Computed values

Q: What does Stillinger-Weber (force field) give for CdZnS2 [P3m1] (+1.2% biaxial strain in the (0001) plane)?
A: The energy difference ΔE with respect to the unstrained lattice is 3.059 meV/atom and the average in-plane stress (σxx + σyy)/2 (tensile > 0) is 1.808 GPa.

Q: What does GW (G0W0@PBE) give for 2H-CuAlO2 [P63/mmc] (-1.2% biaxial strain in the (0001) plane)?
A: The calculated minimum direct band gap is 2.953 eV.

Q: What does PBE give for NaCrSe2 [C2/m] (remark: not the ground state)?
A: The mean atomic volume is 21.0 Å³ per atom.
Experiment gives NaCrSe2 (R-3m) a volume of 20.50 Å³/atom (300 K, diffraction).

Q: What does PBE give for PtNiGe2 [Pmn21] (sheared by +5.4% between the [010] and [001] axes)?
A: The average DOS within approximately ±0.2 eV of the Fermi level is 0.304 states/eV per atom.

Q: What does RPBE give for Al3PAs2 [Cmc21] (ε_[010] = -1.5%, uniaxial)?
A: The me* is 0.32 m0.

Q: What does PBE give for Rb2La2Sb2O [Imm2]?
A: The mean atomic volume is 33.1 Å³ per atom.

Q: What does GW (G0W0@PBE) give for KMgSb [P4/nmm] (on the lattice of KMgBi)?
A: The calculated energy gap is 1.60 eV.

Task: estimate the WC result for CaCuO2 [P4/mmm].
Answer: Debye temperature from elastic constants 575.7 K

Task: estimate the HSE06@PBE result for Ca3PbF8 [Cmmm] (biaxial ε∥ = +1.5%, (001) plane).
Answer: calculated energy gap 6.37 eV

Q: What does PBE give for Sr2IrNiO6 [I4/m] (at 4 GPa)?
A: The magnetic moment per atom is 0.49 Bohr magnetons per atom.

Task: estimate the PBEsol result for InGa3Al2N6 [Cm] (biaxial ε∥ = +1.5%, (010) plane).
Answer: calculated minimum direct band gap 1.474 eV

Task: estimate the PBE result for Mo2FeCo3Ga2 [Pn-3m].
Answer: formation energy per atom -0.07 eV per atom

Task: estimate the GW (G0W0@LDA) result for zinc monoxide.
Answer: calculated energy gap 2.20 eV
In the lab, it shows a band gap of 3.37 eV (wurtzite).

Task: estimate the PBE+D3(BJ) result for SiO2 [Pna21].
Answer: mean atomic volume 14.4 Å³ per atom
When SiO2 (P3121) is measured, the volume is 12.62 Å³/atom (diffraction).

Q: What does PBE give for a sheet of HfSnS2Se2 (+0.8% biaxial strain in its plane)?
A: The average DOS within approximately ±0.2 eV of the Fermi level is 0.111 states/eV per atom, the energy difference ΔE with respect to the unstrained lattice is 0.994 meV/atom and the average in-plane stress (tensile positive) is 0.561 N/m.

Q: What does MACE-MPA-0 (machine-learned potential) give for In2AlGaSbAs3 [R3m]?
A: The shear modulus (VRH average) is 22.16 GPa, the E_VRH is 58.10 GPa, the second-order elastic constant C11 is 85.68 GPa, the second-order elastic constant C12 is 35.46 GPa, the second-order elastic constant C13 is 30.75 GPa and the second-order elastic constant C33 is 95.71 GPa.